DFT results

According to r²SCAN+rVV10, trigonal Cl₇TeZr₃ (No. 156) has a net moment of 0.0 μB/atom.

According to hybrid DFT (HSE06), Tl3TaSe2S2 (Fmm2) has a calculated least direct gap of 2.56 eV.

At the r²SCAN+rVV10 level, monoclinic Ag₂CdS₄Si (No. 7) shows a density of 4.58 g/cm³, an energy above competing phases of -10 meV/atom and a cohesive energy of 3.66 eV/atom.

At the the study of adsorption in HSE06+D4 (starting from r²SCAN's structures) level, the (10-10) surface of InSiS3 (P-31m) (slab: large) shows an adsorption energy of H by HSE06+D4 of 0.30 eV.

At the r²SCAN+rVV10 level, monoclinic AgGaSTe (No. 9) shows a shear modulus of 18 GPa and a Young's modulus of 49 GPa.

At the DFT (r2SCAN) level, Na3Sr9Ag2 (P-3m1) shows a volume of 50 Å³/atom.

At the hybrid DFT (HSE06) level, ScSe3 (P21/m) shows a calculated band gap of 0.0 eV.

According to DFT (r2SCAN), the (0001) surface of Cu3Si (P63/mmc) (remark: on (0001), C next to Cu, O to Si, at a higher saddle than the lowest, with the bond at 1.23 Å) has a transition-state energy for splitting CO2 in r2SCAN of 1.16 eV.

At the DFT (r2SCAN) level, monoclinic iron titanium sulfide (FeTi₄S₈) (No. 12) shows a density of 3.57 g/cm³, an energy above competing phases of -4 meV/atom, a cohesive energy of 5.04 eV/atom and a states at Fermi level of 0.44 per eV per atom.

According to DFT (r2SCAN), the (111) surface of monoclinic strontium calcium zinc arsenide (SrCaZn₂As₃) (No. 12) has a surface energy of 0.6 J/m2.

According to a learned potential, on slabs that it relaxed and DFT didn't, monoclinic AsSb₂Se₂ (No. 12) has a mean surface energy of the equilibrium shape, from slabs that a learned potential relaxed and DFT didn't of 0.47 J/m², a share of the equilibrium shape on its main form of face, from slabs that a learned potential relaxed and DFT didn't of 39 %, a flatness of the equilibrium shape, from slabs that a learned potential relaxed and DFT didn't of 1.63, an elongation of the equilibrium shape, from slabs that a learned potential relaxed and DFT didn't of 1.05 and a sphericity of the equilibrium shape, from slabs that a learned potential relaxed and DFT didn't of 0.89.

At the the study of doping limits (r²SCAN, against HSE06's band edges) level, trigonal ordered AgGa₀.₅Al₀.₅O₂ (No. 164) shows a p-type doping limit above the valence-band top of -0.41 eV.

At the r²SCAN+rVV10 level, the (100) surface of ZrV2C (Cmmm) shows a work function of 4.2 eV.

At the hybrid DFT (HSE06) level, tetragonal rubidium mercury tin telluride (Rb₂HgSnTe₄) (No. 121) shows a volume of 38 Å³/atom. Experimentally, it has a volume of 35.31 Å³/atom (100 K, diffraction).

At the DFT (r2SCAN) level, the (001) surface of tetragonal intermetallic ZrMn₄Al₈ (No. 139) shows a work function of 4.0 eV.

According to evGW0 from r²SCAN, tetragonal Al₂Se₄Te (No. 87) has a least direct gap by evGW0 of 3.05 eV.

According to r²SCAN+U, the (311) surface of Rb2LiFeF6 (Fm-3m) has a surface energy of 0.5 J/m2.

According to r²SCAN+rVV10, hexagonal strontium tantalum selenide (SrTaSe₃) (No. 194) has an energy of formation of -1.4 eV/atom.

According to derived from HSE06, and from the study of doping limits (r²SCAN, against HSE06's band edges), rhombohedral Al₄As₄CdS (No. 160) has a span between the two doping limits of 1.24 eV.

At the DFT (r2SCAN) level, tetragonal niobium arsenide (Nb₅As₄) (No. 87) shows a volume of 19 Å³/atom.

At the DFT (r2SCAN) level, tetragonal intermetallic Ti₂NbBi (No. 131) shows a calculated band gap of 0.0 eV.

At the r²SCAN+rVV10 level, Hf2VTe2 (I4/mmm) shows a shear modulus of 37 GPa and a Young's modulus of 90 GPa.

At the r²SCAN+rVV10 level, trigonal InSbSe (No. 164) shows a volume of 32 Å³/atom.

According to r²SCAN+rVV10, tetragonal intermetallic HoAgBi₂ (No. 129) has a volume of 26 Å³/atom.

According to DFT (r2SCAN), the (103) surface of orthorhombic intermetallic WIr₂ (No. 62) has a work function of 5.0 eV.

At the DFT (PBEsol) level, rhombohedral intermetallic Ba₃Au₂ (No. 148) shows a net moment of 0.0 μB/atom.

At the r²SCAN+rVV10 level, the (110) surface of monoclinic silver gallium telluride (Ag₂GaTe₃) (No. 9) shows a surface energy of 0.4 J/m2.

According to DFT (r2SCAN), the (331) surface of cubic intermetallic Li₂PdAl (No. 216) has a surface energy of 1.0 J/m2.

At the DFT (PBEsol) level, tetragonal intermetallic Pr₂₄Mg₇Mo (No. 123) (remark: 4f moments left out) shows a net moment of 0.0 μB/atom.

At the DFT (r2SCAN) level, tetragonal cerium cobalt germanide (CeCoGe) (No. 129) shows a shear modulus of 31 GPa and a Young's modulus of 80 GPa.

At the r²SCAN+U level, triclinic gallium vanadium molybdenum oxide (GaVMoO₇) (No. 2) shows a bulk modulus of 87 GPa.

According to DFT (r2SCAN), Heusler AlCo₂Nb (No. 225) has a bulk modulus of 201 GPa.